DFT results

compound  space group  case  lab value  method  remark  result
CaYAl8  #65  under uniaxial strain of +2.4% in the [010] direction  -  r²SCAN  -  density of states within about 0.2 eV of the Fermi level 0.475 states/eV per atom
MgP2SnS6  -  sheet, +1.6% biaxial strain in its plane  -  GLLB-SC  -  hole mass (harmonic mean over directions) 0.926 m_e
2H-tin(IV) sulfide  #164  at 1.5 GPa  -  PBE+D3(BJ)  -  volume 21.5 Å³/atom
α′-Ag3In  -  -  -  AM05  -  bulk modulus 96 GPa
ordered Ga0.875Al0.125Sb  #115  -  -  GGA-PBEsol  -  lowest optical phonon at the zone centre (negative if imaginary) 31.82 cm⁻¹
MgPbSn  Fmmm  -  -  GGA-PBEsol  -  volume 25.7 Å³/atom
CuAu-I ordered InGaAs2  P-4m2  -  -  PBE+D3(BJ)  -  volume 25.7 Å³/atom
CuAl5Se8  F-43m  -  -  GGA-PBEsol  -  formation energy -0.78 eV/atom
AuNi3  #166  -  -  EAM (force field)  -  shear modulus (Hill average) 40.52 GPa; Young's modulus (Hill average) 110.2 GPa; elastic constant C11 194.0 GPa; elastic constant C12 103.2 GPa; elastic constant C13 92.04 GPa; elastic constant C33 220.8 GPa
W2CoAl5  P4/mmm  -  -  PW91  -  volume 14.7 Å³/atom
FeCo2Sn3  Cmmm  -1% uniaxial strain along [100]  -  GGA-PBEsol  -  magnetic moment 0.26 μB/atom
Y2ScAlO6  I4/m  -  -  MACE-MPA-0 (machine-learned potential)  without LO-TO splitting  highest zone-center phonon 753 cm-1
MgMn2O4  Fddd  -  -  GGA-PBE  -  hole mass (harmonic mean over directions) 3.522 m_e; largest spin moment on one atom 3.536 μB
double perovskite Cs2AgAsCl6  Fm-3m  -  -  GGA-PBE  -  density 3.718 g/cm³; mean distance to the nearest neighbour 2.798 Å; lattice constant a 10.57 Å; mean distance from the As site to its 6 nearest neighbours 2.536 Å
ordered Hf0.5Ti0.5O2  #12  +3% (010) biaxial strain, out-of-plane dimension fixed  -  GGA-PBE  -  mean distance to the nearest neighbour 1.981 Å; shortest distance from O to its first shell of neighbours 1.885 Å; longest distance from O to its first shell of neighbours 2.189 Å
ZnSiO3  C2/m  -  -  GGA-PBE  -  lowest optical phonon at the zone centre (negative if imaginary) 105.2 cm⁻¹
CdAs  #216  -  -  GGA-PBE  -  volume 28.7 Å³/atom
stannous oxide  #31  (010) in-plane biaxial strain of -2%  unstrained SnO (P4/nmm): band gap = 0.7 eV  HSE03  -  calculated band gap 1.90 eV
Ga2AlSb3  #44  -  -  r²SCAN  -  volume 29.1 Å³/atom
GeSc2S2Te2  #160  -  -  PET-OMat-S (machine-learned potential)  doubtful: it includes the strain energy of another functional's geometry  formation energy -0.50 eV/atom
CuAu-ordered Ga0.5Al0.5N  -  -  -  PW91  -  calculated band gap 2.60 eV
zinc-blende indium(III) nitride  -  (001) in-plane biaxial strain of -3%  unstrained InN (P63mc): volume = 15.39 Å³/atom (diffraction)  GGA-PBEsol  -  volume 15.1 Å³/atom
titania  #154  (11-20) in-plane biaxial strain of +2.4%  -  PET-OMAD-S (machine-learned potential)  -  energy relative to the unstrained cell 6.090 meV/atom; mean in-plane stress, positive in tension 2.153 GPa
Mg2Cd2CaZnS6  #8  -  -  LDA  doubtful  hole mass (harmonic mean over directions) 0.656 m_e
stannite-type CZTSe  -  at 8 GPa  Cu2ZnSnSe4 (I-42m) at ambient pressure: volume = 22.93 Å³/atom (diffraction)  GGA-PBEsol  -  volume 20.6 Å³/atom
strontium hydride fluoride  #216  -  -  GW (G0W0 from PBE)  -  calculated smallest direct gap 7.724 eV
BaCaZr2O6  P4/mmm  started as P4/mmm (form 1)  -  SevenNet-0 (machine-learned potential)  -  formation energy -3.18 eV/atom
AuIn  P4/mmm  -  -  PBE+D3(BJ)  -  density of states within about 0.2 eV of the Fermi level 0.264 states/eV per atom; mean Fermi velocity 13.14 10⁵ m/s
Y2GeSiO7  #8  -  -  r²SCAN  -  formation energy -3.17 eV/atom
SnSSe  -  2D sheet  -  GGA-PBEsol  -  lattice constant a 3.725 Å; mean distance to the nearest neighbour 2.626 Å; height between the outermost atoms 3.062 Å; shortest distance from Sn to its first shell of neighbours 2.596 Å; longest distance from Sn to its first shell of neighbours 2.686 Å
ordered CuIn0.5Al0.5O2  #164  -  -  SevenNet-0 (machine-learned potential)  -  lowest optical phonon at the zone centre (negative if imaginary) 41.46 cm⁻¹
CdSnTe2  #65  -  -  SevenNet-l3i5 (machine-learned potential)  -  volume 30.7 Å³/atom